Task: estimate the optB88-vdW result for pyrite FeS₂ [Pa3̄].
Answer: spin magnetic moment of Fe 0.00 μB

Q: What does rVV10 give for orthorhombic Cd₂SnO₄?
A: The heat of formation is -1.48 eV per atom.

Task: estimate the DFT-r2SCAN result for NaBa₄Sb₃O₁₂ [Im3̄m].
Answer: calculated E_gap 2.56 eV

Task: estimate the r2SCAN0 result for Pb₂V₂O₅(SeO₃)₂ [P1̄] (at the r²SCAN equilibrium geometry).
Answer: calculated direct gap Eg^dir 4.61 eV

Task: estimate the AM05 result for MnGeP₂ chalcopyrite.
Answer: mean atomic volume 19.3 Å³/atom

Task: estimate the DFT-r2SCAN result for FeGe(OH)₆ [P1].
Answer: isotropic shear modulus 51.0 GPa, isotropic Young's modulus 127 GPa and aggregate Poisson's ratio 0.248

Measurements on V5Si3 (I4/mcm) find a = 9.428, c = 4.756 Å (tetragonal, W5Si3 type, high-temperature phase).
Q: What does DFT-PBEsol give for V5Si3 [I4/mcm]?
A: The a-axis length is 9.308 angstrom and the cell length c is 4.678 angstrom.

When SnO2 (P42/mnm) is measured, the volume is 11.92 Å³/atom (diffraction).
Task: estimate the HSE06+D3 result for rutile SnO₂.
Answer: mean atomic volume 11.8 Å³/atom

Experiment gives Na3AlF6 (P21/c) a formation enthalpy of -3297 kJ/mol (cryolite, monoclinic, 298 K).
Q: What does HSEsol give for cryolite (Na₃AlF₆)?
A: The heat of formation is -3.29 eV per atom.

In the lab, HgTe (zinc blende, F-43m) shows a highest zone-centre phonon of 116 cm⁻¹ (film, 1.5 K, resonant Raman scattering).
Task: estimate the r2SCAN+D3 result for zinc-blende HgTe (remark: without LO-TO splitting).
Answer: maximum zone-center phonon frequency (no LO-TO splitting) 105 cm⁻¹

In experiments on FeTe2O5Br (P21/c), the ordered moment is 4.02 μB (single crystal, for Fe, amplitude of incommensurate modulated moment, combined 1.8 K and 5 K data, neutron diffraction).
Task: estimate the DFT-PBE result for FeTe₂O₅Br [P2₁/c].
Answer: spin magnetic moment of Fe 3.64 μB

Measurements on SrCrO4 (P21/c) find a formation enthalpy of -1435 kJ/mol, or -2.479 eV/atom (monoclinic).
Q: What does BLYP give for monoclinic SrCrO₄?
A: The heat of formation is -2.58 eV per atom.